Calculated properties

Formula  Symmetry  Case  Method  Remark  Result  observed
Cs2AuCuO2  C2/m  -  DFT (PBE)  -  cell volume per atom 30 A^3/atom  -
titanium dioxide  Fd-3m, No. 227  -  rev-vdW-DF2  doubtful  directional harmonic mean hole mass ⟨1/m_h*⟩⁻¹ 1.306 m_0  TiO2 (anatase, I41/amd): hole mass = 0.8 m_e (298 K)
Zr3N  P6322, No. 182  -  DFT (LDA)  -  cell volume per atom 17 A^3/atom  -
Rb4GaVF12  P-3m1, No. 164  +1.5% [0001] uniaxial strain  DFT (PBEsol)  doubtful  directional harmonic mean hole mass ⟨1/m_h*⟩⁻¹ 6.285 m_0  -
MnNiTi2O6  R3, No. 146  +3.38% [11-20]/[0001] shear strain  DFT (PBE)  -  net magnetization 0.3 μB per atom  -
InBPSb  P3m1  -  PET-OMat-S (machine-learned potential)  -  lowest zone-centre optic mode frequency (negative when imaginary) -40.09 1/cm  -
TaVN2  P-6  -2% biaxial strain in the (0001) plane  DFT (PBE)  -  N(E) within ~0.4 eV of E_F 0.250 states/eV per atom; strain energy per atom 18.34 meV/atom; mean in-plane stress σ_∥ (positive = tensile) -13.79 GPa  -
dicobalt carbide  Pnnm, No. 58  -  DFT (LDA)  -  N(E) within ~0.2 eV of E_F 0.881 states/eV per atom  -
B20 CoSi  P213  -  DFT (PBEsol)  -  lattice parameter a 4.383 angstrom; crystal density 6.865 g/cm3; average distance from each atom to its closest neighbor 2.296 angstrom  a = 4.438 Å (cubic chiral CoSi (B20)), density = 6.5 g/cm³ (B20)
InGaS3  R3c  -  DFT (r2SCAN)  -  lowest zone-centre optic mode frequency (negative when imaginary) 62.73 1/cm  -
P3Sb  Pm  -  DFT (PBEsol)  -  heat of formation 0.1 eV atom⁻¹  -
cesium hexafluorosilicate  Fm-3m, No. 225  10 GPa  CHGNet 0.3.0 (machine-learned potential)  -  cell volume per atom 15 A^3/atom  Cs2SiF6 (Fm-3m) at ambient pressure: volume = 19.52 Å³/atom (diffraction)
Al6N5P  Cm, No. 8  -  MACE-MPA-0 (machine-learned potential)  -  heat of formation -1.2 eV atom⁻¹  -
CdI2-type palladium ditelluride  -  3 GPa  DFT (PBEsol)  -  lattice parameter a 3.991 angstrom; lattice parameter c 4.964 angstrom; crystal density 8.767 g/cm3; average distance from each atom to its closest neighbor 2.675 angstrom  PdTe2 (CdI2 type, P-3m1) at ambient pressure: density = 8.29 g/cm³ (polycrystal); PdTe2 (merenskyite, P-3m1) at ambient pressure: a = 4.037, c = 5.132 Å
ordered InP0.25As0.75  Pmm2, No. 25  ε_biax = +1.2% in the (001) plane  GFN1-xTB (tight binding)  -  cell volume per atom 28 A^3/atom  -
LiBS2  R3m  -  DFT (PBE)  -  crystal density 2.207 g/cm3; average distance from each atom to its closest neighbor 1.976 angstrom; lattice parameter a 3.376 angstrom; lattice parameter c 18.73 angstrom; avg. 1NN shell distance (S site) 2.033 angstrom  -